K2PdSe2 (Cmc21, #36)
functional: MS-B86bl
remark: doubtful
mh* (harmonic average over directions): 1.539 m_0

ordered Sn0.125Si0.875 (P3m1, #156), +1.2% equibiaxial strain in (0001)
functional: DFT-HSE06
computed bandgap energy: 0.32 eV

KIrS2 (R3m, #160), ε = +3% along [0001], all other strain components zero
functional: SCAN
strain-induced change in total energy: 5.199 meV per atom
uniaxial stress (tension positive): 2.868 GPa

D022 TaAl3, +1% equibiaxial strain in (001)
functional: BEEF-vdW
density of states N(E) averaged over approximately EF ± 0.2 eV: 0.176 states/eV per atom
⟨vF⟩: 3.135 10⁵ m/s
strain-induced change in total energy: 3.078 meV per atom
mean in-plane stress (negative in compression): 3.098 GPa

monoclinic Y2O3 (C2/m, #12), under +1.12% shear between [100] and [010]
functional: DFT-PBEsol
lowest zone-center optical phonon frequency (negative if imaginary): 90.26 1/cm
⟨ε∞⟩: 4.411
static refractive index n(0) averaged over directions: 2.100
measured: unstrained Y2O3 (B, C2/m): refractive index 1.97 (at 589 nm); unstrained Y2O3 (Ia-3): electronic permittivity 3.72 (square of refractive index)

Ba2CuO2F2 (I4/mmm, #139), under +5.4% shear between [110] and [001]
functional: DFT-HSE06
computed bandgap energy: 0.00 eV

Ta2Co (I4/mcm), -1% biaxial strain in the (001) plane
functional: DFT-r2SCAN
cell volume per atom: 15.1 A^3/atom
measured: unstrained Ta2Co (I4/mcm): volume 15.49 Å³/atom (diffraction)

Pb3Si (Pmma, #51)
functional: DFT (LDA)
density of states N(E) averaged over approximately EF ± 0.2 eV: 0.189 states/eV per atom